Within DFT (r2SCAN), tetragonal LuPaO4 [No. 123] is found to have an average volume per atom of 12.6 Å3/atom. Within r²SCAN+rVV10, tetragonal caesium azide is found to have an average volume per atom of 21.0 Å3/atom. AcRh3B2 [P6/mmm] was studied in DFT (r2SCAN), where its average volume per atom equals 14.2 Å3/atom. Within r²SCAN+rVV10, trigonal Zr2Nb2Tl2C3 [No. 164] is found to have an average volume per atom of 15.9 Å3/atom. HfBe [Pm-3m] was studied in r²SCAN+rVV10, where its average volume per atom equals 15.0 Å3/atom. rhombohedral MgPdAg4Zn4 [No. 166] was studied in DFT (r2SCAN), where its average volume per atom equals 15.6 Å3/atom. Within DFT (r2SCAN), Heusler Rh2ZrSn [No. 225] is found to have an average volume per atom of 17.1 Å3/atom. Within DFT (PBE), tetragonal Ir2AlB2 [No. 139] is found to have an average volume per atom of 11.5 Å3/atom. Within DFT (r2SCAN), orthorhombic GaRhCl6 [No. 43] is found to have an average volume per atom of 23.1 Å3/atom. Within r²SCAN+rVV10, CsCl-type RhIn [Pm-3m] is found to have an average volume per atom of 16.2 Å3/atom. As measured, it has a volume of 16.32 Å³/atom (diffraction). rhombohedral Sr3Cu2As2F2 [No. 166] was studied in DFT (r2SCAN), where its average volume per atom equals 20.4 Å3/atom. tetragonal AcCo2Ge2 [No. 139] was studied in DFT (r2SCAN), where its average volume per atom equals 18.6 Å3/atom. Within r²SCAN+rVV10, β-BaZn2As2 [I4/mmm] is found to have an average volume per atom of 22.6 Å3/atom. In the lab, BaZn2As2 (Pnma) shows a volume of 23.19 Å³/atom (diffraction). orthorhombic Ir2Ga2B [No. 71] was studied in DFT (r2SCAN), where its average volume per atom equals 13.8 Å3/atom. Within DFT (r2SCAN), hexagonal ErMgGa [No. 189] is found to have an average volume per atom of 21.8 Å3/atom. Within DFT (PBEsol), tetragonal Ac2SbTe [No. 141] is found to have an average volume per atom of 36.8 Å3/atom. cubic Co2P (dicobalt phosphide) [No. 225] was studied in DFT (PBE), where its average volume per atom equals 11.4 Å3/atom. Experimentally, Co2P (Pnma) has a volume of 10.92 Å³/atom (diffraction). monoclinic Cs3GdO3 [No. 12] was studied in DFT (r2SCAN), where its average volume per atom equals 27.4 Å3/atom. Within r²SCAN+U, LuCoO3 [P21/m] is found to have an average volume per atom of 10.9 Å3/atom. In experiments on LuCoO3 (Pnma), the volume is 10.01 Å³/atom (diffraction). B2 ScIr [Pm-3m] was studied in DFT (PBE), where its average volume per atom equals 16.8 Å3/atom. When ScIr (Pm-3m) is measured, the volume is 16.48 Å³/atom (diffraction). trigonal Mg2HfTa6O11 [No. 164] was studied in DFT (r2SCAN), where its average volume per atom equals 12.1 Å3/atom. Within r²SCAN+rVV10, trigonal Cs2CaMgCl6 [No. 164] is found to have an average volume per atom of 29.7 Å3/atom. BeInF5 [C2/c] was studied in r²SCAN+rVV10, where its average volume per atom equals 14.0 Å3/atom. Ba2Pt2H [Pmmn] was studied in DFT (r2SCAN), where its average volume per atom equals 26.8 Å3/atom.